formula & symmetry & system & theory & remark & result & measured \\
\hline
monoclinic MgCd$_2$HgTe$_4$ & Pm, monoclinic & -1.5% uniaxial strain along [010] & SevenNet-0+D3(BJ) (machine-learned potential) & - & strain energy per atom 0.615 meV atom⁻¹; uniaxial tensile stress (negative in compression) -0.362 GPa & - \\
rhombohedral Ga$_4$Al$_3$As$_7$ & R3m, rhombohedral & - & PET-OMat-S (machine-learned potential) & - & enthalpy of formation -0.40 eV per atom & - \\
monoclinic BiSbSe$_3$ & C2/m, monoclinic & - & HSE & doubtful: the step to a band edge, which was taken from another method's bands, may not hold here & computed E$_{gap}$ 0.15 eV & - \\
B1 sodium hydride & - & +1% biaxial strain in the (001) plane & GGA-PBEsol & - & ε(0) 10.0 & - \\
SrTiO3 & Amm2 & - & PBE+SOC & - & computed E$_{gap}$ 1.96 eV & SrTiO3 (cubic perovskite, Pm-3m): band gap 3.2 eV \\
GaZnInO4 & R3m & on the lattice of GaCdInO4 & LDA & - & computed E$_{gap}$ 0.88 eV & unstrained GaZnInO4 (R-3m): band gap 3.27 eV (powder, optical gap) \\
rhombohedral TiNbGe$_2$ & R$\bar{3}$m, rhombohedral & - & GGA-PBEsol & - & ρ 6.920 g/cm3; avg. NN distance r$_{NN}$ 2.568 angstrom; a-axis lattice constant 3.625 angstrom; cell parameter along the c axis 18.10 angstrom; ⟨d⟩ from the Ge site to its 6 NNs 2.580 angstrom & - \\
wurtzite lanthanum nitride & - & - & MACE-MPA-0 (machine-learned potential) & doubtful: it relaxed to a cell whose proportions differ from the given one's by over 8% & bulk elastic modulus 89 GPa & LaN (Fm-3m): bulk modulus 135.5 GPa (powder, high-pressure XRD) \\
monoclinic Sr$_3$Si$_2$As$_4$ & C2/c, monoclinic & - & r²SCAN & - & a-axis lattice constant 9.240 angstrom; b-axis lattice constant 16.90 angstrom; cell parameter along the c axis 7.413 angstrom; ρ 4.210 g/cm3; avg. NN distance r$_{NN}$ 2.614 angstrom; conventional unit cell angle β 122.5 ° & a = 9.205, b = 16.83, c = 7.376 Å (diffraction structure determination, on the paper's own axes) \\
fluorite-type LuH2 & Fm-3m & - & r²SCAN & - & minimum optical phonon frequency ω$_{min}$ at the Γ point (imaginary modes negative) 976.9 cm-1 & - \\
rhombohedral Nd$_2$Cr$_{15}$Ga$_2$ & R$\bar{3}$m, rhombohedral & - & GGA-PBE & - & enthalpy of formation 0.27 eV per atom & - \\
tetragonal perovskite potassium niobate & - & -2.4% biaxial strain in the (001) plane, other dimensions held & GGA-PBE & - & strain energy per atom 21.88 meV atom⁻¹; mean biaxial stress (tension positive) -11.04 GPa & - \\
TiCu & P4/nmm & -3% biaxial strain in the (001) plane & LDA & - & a-axis lattice constant 2.951 angstrom; cell parameter along the c axis 6.018 angstrom; ρ 7.059 g/cm3; avg. NN distance r$_{NN}$ 2.511 angstrom; shortest center-to-vertex distance in the Cu coordination polyhedron 2.454 angstrom; maximum first-shell Cu–neighbour separation r$_{max}$ 2.787 angstrom & unstrained TiCu (B11, P4/nmm): a = 3.12, c = 5.92 Å; unstrained TiCu (amorphous): density 6.25 g/cm³ \\
tetragonal Mg$_4$SnSiO$_8$ & I$\bar{4}$, tetragonal & - & MACE-MPA-0 (machine-learned potential) & - & V/N 12.9 Å3/atom & - \\
monoclinic CuCo$_2$ & C2/m, monoclinic & - & GGA-PBEsol & - & V/N 10.7 Å3/atom & - \\
Sn6SSe2Te3 & C2/m & - & GGA-PBEsol & - & computed E$_{gap}$ 0.00 eV & - \\